Computed values

1. ordered Ga0.8Al0.2As (space group I-4), (001) in-plane biaxial strain of -0.8%: hybrid DFT (HSE06) calculated smallest direct gap 1.631 eV [experiment: Ga0.8Al0.2As (alloy, F-43m): band gap = 1.7 eV (film, host layers of quantum well solar cell)]
2. InScO3 (space group R-3c): r²SCANh calculated smallest direct gap 3.326 eV
3. lead telluride (PbTe) (space group P63/mmc), (0001) in-plane biaxial strain of -4.5%: DFT (LDA) lowest optical phonon at the zone centre (negative if imaginary) 33.14 cm⁻¹
4. ordered InSe0.625S0.375 (space group P3m1): BLYP+D3 calculated smallest direct gap 0.447 eV
5. L21 Co2MnSi, under +4.5% shear between [110] and [001]: WC magnetic moment 1.2 μB/atom [experiment: Co2MnSi (Fm-3m): net moment = 1.24 μB/atom (at 5 K, by SQUID magnetometry, on a polycrystal)]
6. MoReSe4 (space group P-6m2), at 1 GPa: SCAN calculated band gap 0.0 eV
7. LiMn2N2F2 (space group Cm), -0.5% biaxial strain in the (001) plane: DFT-PBE (remark: not the ground state) longest distance from N to its first shell of neighbours 2.099 Å, strain normal to the (001) plane 0.305 %
8. indium gallium aluminum phosphide (InGaAlP3) (space group P3m1): DFT-PBEsol electron effective mass 0.12 m_e
9. D022 VNi3, uniaxial strain ε = +1% along [001]: WC calculated band gap 0.0 eV
10. SrMnPbBi intermetallic (space group I4/mmm): MACE-MPA-0 (machine-learned potential) (remark: not the ground state) formation energy -0.2 eV/atom
11. ordered LaGa0.5In0.5O3 (space group R-3): MACE-MPA-0 (machine-learned potential) lowest optical phonon at the zone centre (negative if imaginary) 48.50 cm⁻¹
12. Y4As2S3 (space group P-6m2): DFT-PBEsol bulk modulus 70 GPa